First-principles data

At the MACE-MPA-0 (machine-learned potential) level, BSiAsN₄ [R3] shows a lowest optical phonon frequency at Γ (imaginary shown as negative) of 79.51 cm^-1.

At the rev-vdW-DF2 level, ordered Ga₀.₅Al₀.₅As₀.₇₅Sb₀.₂₅ [C2] shows a bulk elastic modulus of 59 GPa.

According to OFR2, Sc₂HfAg [P4/mmm] has a volume per atom of 21 Å3/atom.

At the DFT (PBEsol) level, AgGaSe₂ (AGSe) [P-4m2] (+1.6% uniaxial strain along [110]) shows a volume per atom of 24 Å3/atom. Measurements on unstrained AgGaSe2 (I-42d) find a volume of 24.26 Å³/atom (diffraction).

At the DFT-LDA level, HfVSe₂Te₂ [P2/m] shows a magnetization M of 0.1 Bohr magnetons per atom.

At the SCAN+rVV10 level, ordered GaP₀.₅Sb₀.₅ [Cm] shows a volume per atom of 24 Å3/atom.

At the HSEsol level, ordered Mg₀.₄Cd₀.₆S₀.₈Se₀.₂ [Imm2] (-0.75% biaxial strain in the (001) plane) shows a calculated Eg^dir of 2.479 eV.

According to DFT (PBEsol), ordered InP₀.₄As₀.₄Sb₀.₂ [I-4m2] has a lowest optical phonon frequency at Γ (imaginary shown as negative) of 35.84 cm^-1, a directionally averaged lattice thermal conductivity κL at room temperature of 12.40 W/m·K, a 300 K lattice thermal conductivity (LTC) transverse to the c axis of 14.36 W/m·K and an orientation-averaged phonon thermal conductivity at room temperature for isotopically pure material of 12.43 W/m·K.

At the vdW-DF-cx level, Mn₂RhB₂ [Cmmm] (+1.5% shear strain between [010] and [001]) shows a D(E) averaged from about 0.2 eV below to about 0.2 eV above EF of 0.684 states/eV per atom, a spin polarization around the Fermi energy of -11.78 % and a maximum spin magnetic moment on a single atom of 2.551 μ_B.

At the HISS level, ordered In₀.₅Ga₀.₅S₀.₂₅Te₀.₂₅Se₀.₅ [Pm] shows a calculated band gap Eg of 1.6 eV.

At the MACE-MPA-0+D3(BJ) (machine-learned potential) level, RbLiSeO₄ [F-43m] shows a volume per atom of 19 Å3/atom.

At the optPBE-vdW level, NaSc₂BiO₆ [R3] shows a single-crystal elastic constant C33 of 173.1 GPa, a single-crystal elastic constant C44 of 53.38 GPa, a Poisson's ratio νH in the Hill approximation of 0.292, a polycrystalline longitudinal elastic wave velocity vl of 5.985 km/s, a vt (polycrystal) of 3.241 km/s and a θD from the mean sound velocity of 455.7 K.

At the r2SCAN meta-GGA level, wurtzite-derived Mg₂SbN₃ [Cmc2₁] (-2.4% uniaxial strain along [001]) shows a volume per atom of 13 Å3/atom.

According to r2SCAN meta-GGA, Cr6PdPtN2 [Fm-3m] (+2.25% shear strain between [001] and [110]) has a mean NN distance of 2.057 Å, a distance from platinum to the closest atom in its first coordination shell of 2.670 Å and a distance from Pt to its farthest first-shell neighbor of 2.713 Å.

According to DFT (PBEsol), CaZnOTe [P6₃mc] has a lowest optical phonon frequency at Γ (imaginary shown as negative) of 41.56 cm^-1, a relative permittivity εr (electronic contribution, averaged over directions) of 6.622, a directionally averaged lattice thermal conductivity κL at room temperature of 4.028 W/m·K, a 300 K lattice thermal conductivity (LTC) transverse to the c axis of 4.687 W/m·K, a κL along the c axis at room temperature of 2.708 W/m·K and an orientation-averaged phonon thermal conductivity at room temperature for isotopically pure material of 4.106 W/m·K.

According to CAM-B3LYP, V2MoO8 [Cmm2] has a calculated Eg^dir of 5.660 eV.

At the DFT-LDA level, Hf₂ZrGa₃Al₆ [Fmmm] (at 2 GPa) shows a D(E) averaged from about 0.4 eV below to about 0.4 eV above EF of 0.314 states/eV per atom.

According to HSE06 hybrid DFT, Ti6HfAl [P-6m2] (+0.5% biaxial strain in the (0001) plane) (remark: without LO-TO splitting) has a maximum zone-center phonon frequency (no LO-TO splitting) of 279 cm^-1.

At the M05-2X level, InAsO4 [Cmcm] (on the lattice of InVO4) shows a calculated Eg^dir of 7.215 eV.

According to TM, FeB-type titanium monosilicide [Pnma] has a D(E) averaged from about 0.2 eV below to about 0.2 eV above EF of 0.289 states/eV per atom.

According to HISS, AlIn3N4 [P-43m] (on the lattice of ScIn3N4) has a lowest optical phonon frequency at Γ (imaginary shown as negative) of 134.3 cm^-1.

According to r2SCAN meta-GGA, BeCdZn₂O₄ [R3m] has a volume per atom of 11 Å3/atom.

At the HSE06 hybrid DFT level, BaSr2In4O9 [R32] (remark: doubtful: it includes the strain energy of another functional's geometry) shows an E_mix (ref. Ba₃In₄O₉ and Sr₃In₄O₉, both R32) of -4.370 meV per atom.

According to HISS+SOC, ordered Si₀.₅Ge₀.₅S₂ [I4₁/a] has a calculated band gap Eg of 2.7 eV.